According to PBEsol, Cs2SeF2Br3Cl (Fmm2) has a calculated band gap of 2.1 eV. At the HSE06 level, delafossite copper gallium oxide (R-3m) (+1% (10-10) biaxial strain) shows a calculated band gap of 2.3 eV. When unstrained CuGaO2 (R-3m) is measured, the band gap is 2.55 eV (powder, optical absorption). At the HSE06 level, Ga2AlAs3 (I-4m2) (pressurized to 1 GPa) shows a calculated band gap of 1.9 eV. At the DD-r2SCANH level, zinc(II) selenide (P63mc) (lattice parameters set to ZnS values) shows a calculated band gap of 3.6 eV. In experiments on unstrained ZnSe (zincblende, F-43m), the band gap is 2.7 eV (298 K).